Calculated properties

Ti₇NiSi₈ (Cm), at 12 GPa; PBE; atomic volume 14 A^3/atom
AlCoPtNi (Pmmm); PET-OMat-S (machine-learned potential); atomic volume 13 A^3/atom
PbVCO (P3m1); LDA; atomic volume 15 A^3/atom
InSc5N6 (P-3m1); LDA; atomic volume 11 A^3/atom
PbSiCl₆ (C2), -2.4% uniaxial strain along [100]; PBE+D3(BJ); atomic volume 28 A^3/atom
B1 indium nitride; PBEsol; atomic volume 13 A^3/atom; vs lab value: InN (P63mc): volume = 15.39 Å³/atom (diffraction)
CoNiAl2 (P21), -2% uniaxial strain along [100]; EAM (force field); atomic volume 12 A^3/atom
Pb3Ge3STe5 (Pmmm); SevenNet-0 (machine-learned potential); atomic volume 31 A^3/atom
In (indium) (Pm3̄m); PET-MAD-S 1.6 (machine-learned potential); atomic volume 28 A^3/atom; vs lab value: In (I4/mmm): volume = 26.02 Å³/atom (diffraction)
cubic Ti₃Sb, -1.6% uniaxial strain along [001]; SevenNet-0 (machine-learned potential); atomic volume 18 A^3/atom; vs lab value: unstrained Ti3Sb (Pm-3n): volume = 17.76 Å³/atom (diffraction)
CaMg₂AsBi (P3m1); PBEsol; atomic volume 26 A^3/atom
GaY₂BN₄ (P3m1); PBEsol; atomic volume 13 A^3/atom
MgCdZnO₃ (P3m1); SevenNet-l3i5 (machine-learned potential); atomic volume 14 A^3/atom
ZrTi₅N₆ (C2/m), -2% biaxial strain in the (001) plane; PBE; atomic volume 10 A^3/atom
Au₂AgIn (P6̄m2), at 0.5 GPa; CHGNet 0.3.0 (machine-learned potential); atomic volume 22 A^3/atom
Ba₄SbNbS₈ (C2/m); PBE; atomic volume 28 A^3/atom
ordered Ge₀.₅Sn₂.₅N₄ (F4̄3m), +3% uniaxial strain along [001]; SCAN; atomic volume 13 A^3/atom
Sr2ZrMnO6 (P4/mmm); PBEsol; atomic volume 13 A^3/atom
PdAs (Cmc2₁); PBEsol; atomic volume 17 A^3/atom
Li2TaNbO6 (R3); PW91; atomic volume 11 A^3/atom
NaPt₃Al (P6/mmm); PW91; atomic volume 18 A^3/atom
InTaSe4 (P-6m2), at 1 GPa; r2SCAN+D3(BJ); atomic volume 23 A^3/atom
VTa₂NbO₈ (Cmmm), -2% biaxial strain in the (010) plane; PBEsol; atomic volume 11 A^3/atom
CdMnTe₂ (Cm), -1.5% biaxial strain in the (001) plane; PBEsol; atomic volume 31 A^3/atom
SnCl4 (P2/c); PBE+D3(BJ); atomic volume 27 A^3/atom
ordered LaRu₃Si₀.₅Ge₁.₅ (P6̄m2), -2.4% biaxial strain in the (0001) plane; PBEsol; atomic volume 16 A^3/atom
AlCl3 (C2/m), -0.5% uniaxial strain along [010]; PBE+D3(BJ); atomic volume 22 A^3/atom; vs lab value: unstrained AlCl3 (C2/m): volume = 22.09 Å³/atom (diffraction)
ordered Cd₀.₅Hg₀.₅Se₀.₅Te₀.₅ (P3m1); Stillinger-Weber (force field); atomic volume 31 A^3/atom
Ga2PSb (P-4m2), P-4m2 order with 17% unlike pairs; r2SCAN; atomic volume 24 A^3/atom
PtPdSi2 (Pmn21), -2% biaxial strain in the (001) plane; PBE; atomic volume 15 A^3/atom
Zr₂VIr₃Si₃ (Amm2); PET-OMat-S (machine-learned potential); atomic volume 15 A^3/atom
La₃HgN (Pm3̄m), at 1 GPa; r2SCAN; atomic volume 26 A^3/atom